Ti7CuAl6 in P2/m, neutral Ti vacancy (site 2 of 4), 28-atom cell, from the pure elements; r2SCAN+rVV10 (remark: doubtful: it includes the strain energy of another functional's geometry); formation energy E_f: 2.13 eV
monoclinic zinc molybdate, gold dopant on a molybdenum site (Au_Mo), 1 out of 4; r²SCAN; total spin moment per cell: 1 μ_B; maximum atom-resolved spin moment: 0.341 μ_B
Sc5BiSe4 in Immm; HSE06; DOS near EF (about ±0.4 eV): 0.463 states/eV per atom
Fe3Pt2Ni5 in P4/mmm, (110) surface, 3.7 Å film; GGA-PBEsol; spin polarization near the Fermi level: -56.00 %; maximum atom-resolved spin moment: 3.112 μ_B
RbK2I3 in Immm; PET-OMat-S (machine-learned potential) (remark: without LO-TO splitting); highest Γ-point phonon frequency: 97 cm-1
RaB2PbO6 in R-3, #148, neutral fluorine interstitial (F_i), calculated in a cell of 30 atoms; GGA-PBEsol; total spin moment per cell: 1 μ_B; maximum atom-resolved spin moment: 0.078 μ_B
Cu2SrO3 in Cmmm, #65, fluorine dopant on an oxygen site (F_O) (3-fold site), 8.33% F substitution; SG4; DOS near EF (about ±0.4 eV): 0.309 states/eV per atom
MnMg2Cl6, nanosheet; TASK; maximum atom-resolved spin moment: 4.630 μ_B
Cu2GeSTe2 in Cm; r²SCAN; volume: 23.8 Å³/atom
ordered Ba0.5Ca0.5 in P4/nmm, #129, (101) face, film thickness 8.3 Å; r2SCAN+SOC (remark: doubtful: it includes the strain energy of another functional's geometry); surface energy σ: 0.44 J m⁻²
LaThPt4Si4 in Cmmm; HSE06; calculated VBM–CBM gap: 0.00 eV
strontium hydride fluoride (SrHF) in P4/nmm, #129, (101) face, film thickness 13.3 Å; MS0; surface energy σ: 0.36 J m⁻²
Pd2Pt3Co5 in P4/mmm, #123, gold dopant on a cobalt site (Au_Co) (next to 4 Co, 4 Pd and 4 Pt), 20% Au substitution; LDA; DOS near EF (about ±0.4 eV): 1.202 states/eV per atom; spin polarization near the Fermi level: -56.56 %; total spin moment per cell: 9.018 μ_B; maximum atom-resolved spin moment: 1.890 μ_B
Ge3Se4 in C2/m, #12, (010) face, film thickness 7.4 Å; r²SCAN; surface energy σ: 0.16 J m⁻²
Mn2PbBr6 in C2/m, #12, nanosheet, 2 ML; HSE06+D3(BJ); EA: 3.36 eV
Sc2Hf2BiAs in Imma; PET-OMAD-S (machine-learned potential); bulk modulus K: 91 GPa
LaZn3Si in I4mm; MACE-MPA-0 (machine-learned potential); min. optical phonon freq. at Γ (imag. as negative): 72.96 cm-1
CuNiYLa in F-43m, #216, (110) face, film thickness 9.8 Å; MS1; DOS near EF (about ±0.2 eV): 0.819 states/eV per atom
Ca2VIr3 in P63/mmc; GGA-PBEsol (remark: without LO-TO splitting); highest Γ-point phonon frequency: 281 cm-1
InHf2N in R3m, #160; r²SCAN; DOS near EF (about ±0.4 eV): 0.347 states/eV per atom
YMg5 in R32, #155, neutral magnesium vacancy (V_Mg) (next to 9 Mg and 3 Y), calculated in a cell of 24 atoms; r²SCAN; DOS near EF (about ±0.4 eV): 0.664 states/eV per atom
RhRu2 in P-3m1, #164, (0001) face, film thickness 12.8 Å; HSE06; E_vac − EF: 4.92 eV
holmium dodecaboride (HoB12) in Fm-3m, #225; OFR2; DOS near EF (about ±0.4 eV): 0.311 states/eV per atom; spin polarization near the Fermi level: -78.08 %; maximum atom-resolved spin moment: 3.730 μ_B
ordered NiSe1.5S0.5 in C2/m, #12; r2SCAN+D3(BJ); volume: 17.3 Å³/atom
B-type scandium(III) oxide in C2/m, #12, lead dopant on a scandium site (Pb_Sc) (site 3 of 3), 1 out of 12; r²SCAN; lattice parameter a: 13.35 Å; cell parameter along the b axis: 3.229 Å; c: 8.079 Å; average distance from the impurity site to the 6 nearest atoms: 2.316 Å; volumetric strain based on volume per atom: 3.183 %
Bi3AuCa4 in P4/mmm, #123, mercury dopant on a gold site (Hg_Au), 1 out of 4; PET-OMat-S (machine-learned potential); substitution energy E_sub: 0.42 eV
Al3Ru4W in I4/mmm, #139, (100) face, film thickness 10.6 Å; HSE06; DOS near EF (about ±0.2 eV): 0.314 states/eV per atom
HgRbF2Br in P2_1/m, #11, (110) face, film thickness 3.9 Å; HSE06 (remark: doubtful: it includes the strain energy of another functional's geometry); surface energy σ: 0.09 J m⁻²
Mo3Ni2O8 in P6_3mc, #186; HSE06; lattice parameter a: 5.708 Å; c: 9.959 Å [lab value: a = 5.757, c = 9.88 Å (300 K, powder diffraction)]
AuNi2PtSc4 in R-3m, #166, (11-20) face, film thickness 11.4 Å; r2SCAN+rVV10; calculated VBM–CBM gap: 0.00 eV
SnIn3Cu8 in Cm, #8, neutral copper vacancy (V_Cu) (site 1 of 4), 36-atom cell, chemical potentials of the pure elements; HSE06 (remark: doubtful: it includes the strain energy of another functional's geometry); formation energy E_f: 0.82 eV
ordered Sc0.125In0.125Al0.75N in P3m1, #156; HSE06; calculated largest eigenvalue gap in the neighborhood of the Fermi level: 2.625 eV; calculated energy separation between the highest filled and lowest empty states: 2.625 eV